Simulation summary

formula & space group & functional & calculated VBM–CBM gap [eV] & measured \\
\hline
tetragonal NbAu intermetallic & P4/mmm & BEEF-vdW & 0.00 & - \\
hexagonal MoTe$_{2}$ (molybdenum telluride) & P6$_{3}$mc & DSH & 1.26 & MoTe2 (P63/mmc): band gap 0.85 eV (ionic gate spectroscopy) \\